Simulation summary

tetragonal Fe1 Pd1 Pt2 (space group P4/mmm) / DFT-PBEsol (remark: not the ground state) / D_calc 16.14 g/cc / average distance from each atom to its closest neighbor 2.717 Å / cell length a 3.852 Å / c 3.832 Å / average Pt-site bond length (12 nearest neighbors) 2.719 Å
trigonal Cr7 N8 W1 (space group P3m1) / DFT-PBEsol / D_calc 8.367 g/cc / average distance from each atom to its closest neighbor 1.989 Å / cell length a 5.407 Å / c 5.172 Å / average Cr-site bond length (6 nearest neighbors) 2.024 Å
tetragonal O6 Pb2 Ta1 Ti1 (space group P4/mmm) / DFT-PBEsol / D_calc 9.658 g/cc / average distance from each atom to its closest neighbor 2.135 Å / cell length a 3.989 Å / c 7.988 Å / average Ti-site bond length (6 nearest neighbors) 1.995 Å
rhombohedral C1 Ge1 Hf1 W1 (space group R3m) / DFT-PBEsol / D_calc 12.94 g/cc / average distance from each atom to its closest neighbor 2.294 Å / cell length a 3.214 Å / c 19.24 Å / average Ge-site bond length (6 nearest neighbors) 2.772 Å
TiFeO3 (space group R3c) / DFT-PBEsol / D_calc 4.989 g/cc / average distance from each atom to its closest neighbor 1.922 Å / cell length a 5.037 Å / c 13.79 Å / shortest Fe nearest-neighbor distance 2.011 Å; vs observed: density 4.9 g/cm³ (wangdaodeite (LiNbO3 type)), a = 5.124, c = 13.733 Å (LiNbO3-type, natural grains in shocked meteorite, electron diffraction)
Sc2PtPdBi2 (space group R3m) / DFT-PBEsol / D_calc 10.08 g/cc / average distance from each atom to its closest neighbor 2.776 Å / cell length a 4.554 Å / c 22.27 Å / average Sc-site bond length (4 nearest neighbors) 2.787 Å
orthorhombic Al2 O6 Sc1 Y1 (space group Imm2) / DFT-r2SCAN / D_calc 4.806 g/cc / average distance from each atom to its closest neighbor 1.934 Å / cell length a 5.175 Å / lattice parameter b 7.383 Å / c 5.133 Å / average Sc-site bond length (12 nearest neighbors) 2.606 Å
monazite-type BiPO4 (space group P21/c) / DFT-PBEsol / D_calc 6.812 g/cc / average distance from each atom to its closest neighbor 1.694 Å / cell length a 6.477 Å / lattice parameter b 6.969 Å / c 8.157 Å / cell angle beta (conventional cell) 126.4 °; vs observed: b = 6.942 Å (300 K, powder X-ray diffraction, on the paper's own axes); BiPO4 (P21/m): density 6.323 g/cm³
tetragonal O2 Pb1 S1 Ti1 (space group P4/mmm) / DFT-PBE / D_calc 6.756 g/cc / average distance from each atom to its closest neighbor 2.249 Å / cell length a 3.965 Å / c 4.990 Å / average Ti-site bond length (4 nearest neighbors) 1.982 Å
rock salt LaSb (space group Fm3̄m) / DFT-PBEsol / D_calc 6.450 g/cc / average distance from each atom to its closest neighbor 3.225 Å / cell length a 6.451 Å / average La-site bond length (6 nearest neighbors) 3.225 Å; vs observed: a = 6.488 Å (NaCl type)
orthorhombic C7 Ta6 Zr1 (space group Immm) / DFT-r2SCAN / D_calc 13.19 g/cc / average distance from each atom to its closest neighbor 2.232 Å / cell length a 3.175 Å / lattice parameter b 4.498 Å / c 22.23 Å / average Zr-site bond length (6 nearest neighbors) 2.284 Å
orthorhombic As2 O5 Si1 (space group Cmc2₁) / DFT-PBE / D_calc 3.808 g/cc / average distance from each atom to its closest neighbor 1.739 Å / cell length a 14.34 Å / lattice parameter b 5.400 Å / c 5.813 Å / average As-site bond length (6 nearest neighbors) 2.330 Å
tetragonal Fe2 Ge1 Ni4 Si1 (space group P4/mmm) / DFT (LDA) / D_calc 8.737 g/cc / average distance from each atom to its closest neighbor 2.444 Å / cell length a 3.503 Å / c 6.928 Å / average Ni-site bond length (12 nearest neighbors) 2.468 Å
Sr2GaVO6 (space group Fm-3m) / DFT-PBEsol / D_calc 5.740 g/cc / average distance from each atom to its closest neighbor 2.051 Å / cell length a 7.683 Å / average Ga-site bond length (6 nearest neighbors) 1.969 Å
orthorhombic Al1 Lu1 Nb1 Ti1 (space group Pmm2) / DFT-PBE / D_calc 7.214 g/cc / average distance from each atom to its closest neighbor 2.910 Å / cell length a 2.966 Å / lattice parameter b 4.900 Å / c 5.429 Å / average Ti-site bond length (12 nearest neighbors) 3.036 Å
tetragonal Lu2 O4 Zn1 (space group I4/mmm) / DFT-PBEsol / D_calc 9.584 g/cc / average distance from each atom to its closest neighbor 1.996 Å / cell length a 3.780 Å / c 11.62 Å / average Zn-site bond length (6 nearest neighbors) 1.982 Å
monoclinic Ge1 Si3 Ta1 Ti3 (space group Pm) / DFT-PBEsol / D_calc 6.692 g/cc / average distance from each atom to its closest neighbor 2.495 Å / cell length a 5.002 Å / lattice parameter b 3.674 Å / c 6.500 Å / cell angle beta (conventional cell) 90.21 °
LaScHf2O7 (space group C2) / DFT-PBEsol / D_calc 6.350 g/cc / average distance from each atom to its closest neighbor 2.012 Å / cell length a 6.921 Å / lattice parameter b 9.110 Å / c 5.458 Å / cell angle beta (conventional cell) 97.16 °
tetragonal Ca2 Se1 Te1 (space group P4/mmm) / DFT-PBEsol / D_calc 4.196 g/cc / average distance from each atom to its closest neighbor 2.963 Å / cell length a 4.320 Å / c 24.32 Å
tetragonal Br2 I1 Rb1 Sn1 (space group P4/mmm) / DFT-PBE / D_calc 3.768 g/cc / average distance from each atom to its closest neighbor 3.213 Å / cell length a 5.845 Å / c 6.332 Å / average Sn-site bond length (6 nearest neighbors) 3.004 Å
hexagonal Co2 Mo1 (space group P6₃/mmc) / DFT-PBEsol / D_calc 10.19 g/cc / average distance from each atom to its closest neighbor 2.422 Å / cell length a 4.619 Å / c 7.545 Å / average Mo-site bond length (16 nearest neighbors) 2.737 Å
monoclinic Cu7 Ga1 (space group P2/m) / DFT-PBE / D_calc 8.611 g/cc / average distance from each atom to its closest neighbor 2.573 Å / cell length a 4.469 Å / lattice parameter b 2.616 Å / c 8.627 Å / cell angle beta (conventional cell) 100.4 °
rhombohedral Ba1 O6 Sn3 (space group R3m) / DFT-PBEsol / D_calc 6.900 g/cc / average distance from each atom to its closest neighbor 2.174 Å / cell length a 12.37 Å / c 3.211 Å / average Sn-site bond length (6 nearest neighbors) 2.236 Å
osbornite (TiN), under biaxial strain of +0.75% in the (110) plane / DFT-PBE / D_calc 5.300 g/cc / average distance from each atom to its closest neighbor 2.128 Å / shortest N nearest-neighbour distance 2.128 Å / first-shell N bond distance (max.) 2.141 Å / strain perpendicular to the (110) plane -0.435 %; vs observed: unstrained TiN (cubic (fcc), Fm-3m): density 5.4 g/cm³